[DFT (PBE)] omega-titanium: V/N = 17 Å3/atom [observed: Ti (P63/mmc): volume = 17.64 Å³/atom (diffraction)]
[HSE06@PBE] tin dioxide (#186): calculated lowest direct bandgap = 3.380 eV [observed: SnO2 (P42/mnm): band gap = 3.6 eV (n-type)]
[rSCAN] epsilon-indium monoselenide (#187), sheet, layer number N = 1: calculated E_gap = 2.1 eV [observed: InSe (P-6m2): optical gap = 1.9 eV (film, 2 layers, 300 K, photoluminescence)]
[HSE06@PBE] matlockite-type barium hydride chloride (100), 8.7-Å-thick slab: IP = 5.6 eV
[DFT (PBEsol)] Si2CGe (Cm), (010) surface, 8.5 Å film: electron affinity (EA) = 4.9 eV
[r2SCAN+D3(BJ)-ATM] Ga₂AlAs₃ (100) (#44), 6.0-Å-thick slab: E_surf = 0.9 J/m²
[DFT-LDA] chromium(II,III) fluoride (#15), molybdenum atom occupying a chromium lattice site (6-fold site), on 1 of 8 sublattice sites: substitutional energy = 2.0 eV
[DFT (PBE)] IrNiGe₂ (100) (#31), 7.3-Å-thick slab: E_vac − EF = 4.7 eV
[PET-OMAD-S (machine-learned potential)] KSn₂AsBr₂ (#187): V/N = 30 Å3/atom
[GW (G0W0 from PBE)] WMoTeSSe₂ (#6): calculated E_gap = 1.1 eV
[DFT (PBE)] InCu₂Sb (#187): elastic-constant Debye temperature TD = 246.4 K
[DFT (PBE)] WMoGe₂Si₂ (#65), gallium atom occupying a germanium lattice site, on 1 of 12 sublattice sites: substitutional energy = -0.2 eV
[r2SCAN meta-GGA] TaNbC (11-20) (#156), 4.7-Å-thick slab: average nearest-neighbor distance = 2.099 angstrom, slab thickness between the outermost nuclei = 2.973 angstrom, closest atom–atom distance = 2.065 angstrom
[RPBE] Be₃ZnO₃Se (#6) (remark: doubtful: the k-points may have missed a band edge, or a crossing of bands): calculated largest gap near EF = 0.945 eV
[DFT-LDA] Mo₄SeS₃Te₄, sheet: electron band mass = 0.78 m₀
[PBEsol+D3] CuPt-ordered Ga₂PAs (11-20) (#160), 4.0-Å-thick slab: electron affinity (EA) = 3.7 eV
[DFT (PBEsol)] Nb₂WMo₂ (010) (#42), 9.1-Å-thick slab: E_vac − EF = 4.2 eV
[DFT (PBEsol)] orthorhombic osmium diboride (100), 5.7-Å-thick slab: average nearest-neighbor distance = 1.864 angstrom, slab thickness between the outermost nuclei = 4.177 angstrom, closest atom–atom distance = 1.703 angstrom
[DFT (PBE)] K2NiF4-type barium orthoplumbate: a-axis lattice constant = 4.378 angstrom, lattice constant c = 13.38 angstrom, crystal density = 7.070 g/cm³, average nearest-neighbor distance = 2.297 angstrom, mean Ba–neighbor distance (9 nearest neighbors) = 2.964 angstrom [observed: a = 4.305, c = 13.273 Å, density = 7.34 g/cm³ (tetragonal)]
[DFT (PBEsol)] YAuGe (P63mc): V/N = 20 Å3/atom [observed: volume = 20.52 Å³/atom (diffraction)]
[DFT (PBEsol)] MoCo (#123): V/N = 13 Å3/atom
[DFT-LDA] Sb₄Se₃Te₃, chlorine atom occupying a tellurium lattice site (site 3 of 3) in a sheet, on 1 of 6 sublattice sites (remark: doubtful): E_vac − EF = 4.4 eV
[PBEsol+D3] CdZn₂SSe₂ (11-20) (#156), 4.0-Å-thick slab: IP = 5.8 eV
[MACE-MPA-0 (machine-learned potential)] ZrSe (#194), lead atom occupying a zirconium lattice site, on 1 of 18 sublattice sites: substitutional energy = 3.1 eV
[PBE+D3(BJ)] In₂SeS (#164), sheet, 3L (remark: doubtful): electron affinity (EA) = 4.6 eV
[MACE-MPA-0 (machine-learned potential)] FeMoSi₂ (#4): V/N = 13 Å3/atom
[DFT (PBEsol)] clinoenstatite-type magnesium metagermanate: calculated E_gap = 2.6 eV [observed: MgGeO3 (Pbca): optical gap = 5.68 eV (polycrystal, 295 K, diffuse reflectance)]
[DFT-LDA] Ag₃AuS₂ (0001) (#155), 11.0-Å-thick slab: electron affinity (EA) = 5.1 eV
[r2SCAN meta-GGA] LaB₂ (#69): calculated E_gap = 0.0 eV
[r2SCAN meta-GGA] TaSn₃Se₈, niobium atom occupying a tin lattice site (site 1 of 2) in a sheet, on 1 of 6 sublattice sites: E_vac − EF = 5.5 eV
[HSE03] AlGa3N4 (P1): calculated E_gap = 3.5 eV [observed: Al0.25Ga0.75N (alloy, amorphous): optical gap = 4.1 eV (film, from transmission cutoff near 300 nm, UV-visible transmission)]
[DFT (PBEsol)] YInN2 (R-3m), neutral N vacancy, 28-atom cell: mean outward relaxation of the nearest neighbours around the defect = 0.017 angstrom, largest displacement of a host atom = 0.073 angstrom